Co7Pd3 (P3m1), +1% uniaxial strain along [1-100]; PBE; volume 12.5 Å³/atom
Sb2O3 (diantimony trioxide) (P-3m1); PBE+D3(BJ); harmonic mean of the directional hole effective masses 0.888 m_e
BaCaHf2O6 (Amm2); MACE-MPA-0 (machine-learned potential); formation energy per atom -3.48 eV atom⁻¹
MoNiCuAl (Pmmm), +1% biaxial strain in the (001) plane, other dimensions held; PBEsol; nearest-neighbor distance averaged over all atoms 2.626 Å; minimum distance from Cu to its nearest neighbors 2.626 Å; maximum distance from Cu to its first-shell neighbors 2.663 Å
Co2Pd (P-3m1), +1.5% uniaxial strain along [0001]; r2SCAN; DOS near EF (about ±0.2 eV) 0.842 states/eV per atom; average Fermi velocity 3.793 10⁵ m/s; spin polarization ratio near the Fermi energy -64.67 %; highest spin moment of any atom 1.992 Bohr magnetons
Si2GeO6 (C222), at 5 GPa; PBEsol+D3(BJ); volume 13.7 Å³/atom
BaPd2As2 (C2/m); PET-OMat-S (machine-learned potential); formation energy per atom -0.74 eV atom⁻¹
NiAgCuAl (F-43m); PBE; formation energy per atom -0.07 eV atom⁻¹
NaLiNi2O4 (C2/m); PBE; maximum distance from Li to its first-shell neighbors 2.261 Å
BaHfTi2O7 (Imma); r2SCAN; calculated density 6.415 g/cc; nearest-neighbor distance averaged over all atoms 2.017 Å; a 6.894 Å; unit cell dimension b 7.394 Å; lattice parameter c 10.63 Å; average nearest-neighbor distance at the 2-coordinate Hf site 2.004 Å
alpha-PbO2-type stannic oxide (Pbcn), +2% biaxial strain in the (010) plane; PBEsol; volume 12.2 Å³/atom [expt.: unstrained SnO2 (P42/mnm): volume 11.92 Å³/atom (diffraction)]
CuNiS2 (P-6m2); PBE; calculated density 4.715 g/cc; nearest-neighbor distance averaged over all atoms 2.178 Å; a 3.724 Å; lattice parameter c 16.39 Å; avg. 1NN shell distance (Ni site) 2.233 Å